Calculated properties

Crystal & Symmetry & System & Method & Volume [Å³ per atom] & lab value \\
\hline
CoNi3Au3In3 & P3m1 & - & DFT (PBEsol) & 16 & - \\
C2N2 & Pbca & at 0.5 GPa & PET-OMat-S+D3(BJ) (machine-learned potential) & 17 & - \\
ordered Ge0.5Sn0.5Ti2C2 & I-4 & - & DFT (r2SCAN) & 15 & - \\
Cu9NTe3 & Pm-3m & - & DFT (PBEsol) & 15 & - \\
Ta8Re & I4/mmm & - & hybrid DFT (HSE06) & 18 & - \\
AgCuAu2Sn2 & Immm & +2% uniaxial strain along [100] & PET-OMat-S (machine-learned potential) & 20 & - \\
SmFe2C2 & I4/mmm & +1.5% biaxial strain in the (100) plane & MACE-MPA-0 (machine-learned potential) & 12 & - \\
ordered Ta1.25Nb0.75MnIn & I4mm & at 7.5 GPa & DFT (r2SCAN) & 16 & - \\
CsMgP & P4/nmm & - & DFT (PBEsol) & 28 & - \\
C4H5N3O2 & P1 & - & rVV10 & 9 & volume 9.69 Å³/atom (105 K, diffraction) \\
MoSi3C4 & Amm2 & at 6 GPa & DFT (r2SCAN) & 11 & - \\
hexagonal diamond Si & - & - & DFT (PBEsol) & 20 & Si (Fd-3m): volume 20.02 Å³/atom (300 K, diffraction) \\
CsRbK2Pt2Te4 & C2 & -1% biaxial strain in the (010) plane & DFT (r2SCAN) & 35 & - \\
GeSi2 & P-3m1 & +1.2% biaxial strain in the (0001) plane & DFT (r2SCAN) & 21 & - \\
FeCo4Pt6Ni & Pmm2 & - & SevenNet-l3i5 (machine-learned potential) & 13 & - \\
C26H16 & P-1 & at 0.5 GPa & r2SCAN+D3(BJ) & 8 & C26H16 (P-1) at ambient pressure: volume 9.28 Å³/atom (123 K, diffraction) \\
Ba2Au5Sb2P & P-4m2 & - & DFT (PBEsol) & 25 & - \\
Fe2V2O7 & C2/c & - & DFT (r2SCAN) & 13 & - \\
Hf4AgIn3 & I4/mmm & - & BEEF-vdW & 21 & - \\
Cd2SiO4 & I4/mmm & - & TM & 11 & - \\
In7P6Sb & Cm & - & DFT (r2SCAN) & 27 & - \\
Co3Cu2Pd2Ni & P-4m2 & - & EAM (force field) & 12 & - \\
Ca6In2O & Fm-3m & -1% biaxial strain in the (110) plane & r2SCAN+D3(BJ)-ATM & 27 & - \\
PtPd5As & P4/mmm & -1.5% biaxial strain in the (001) plane & MACE-MPA-0 (machine-learned potential) & 16 & - \\
1T-NbS2 & - & at 0.5 GPa & rev-vdW-DF2 & 19 & - \\
Ti2WAl2 & C2/m & - & HSEsol & 16 & - \\
Ti2CrN3 & I4/mmm & -1.5% biaxial strain in the (001) plane & MACE-MPA-0 (machine-learned potential) & 9 & - \\
TiMo2S6 & Cm & -2% biaxial strain in the (100) plane & r2SCAN+D3(BJ) & 18 & - \\
Ba2UCrO6 & Fm-3m & - & DFT (PBEsol) & 14 & - \\
SrZrO3 & Pnma & +1.2% uniaxial strain along [100] & hybrid DFT (HSE06) & 14 & unstrained SrZrO3 (Pnma): volume 13.79 Å³/atom (diffraction) \\
Pb4CdS5 & I4 & - & hybrid DFT (HSE06) & 26 & - \\
NbMo2O6 & P42/mnm & +3% biaxial strain in the (100) plane & DFT (r2SCAN) & 12 & - \\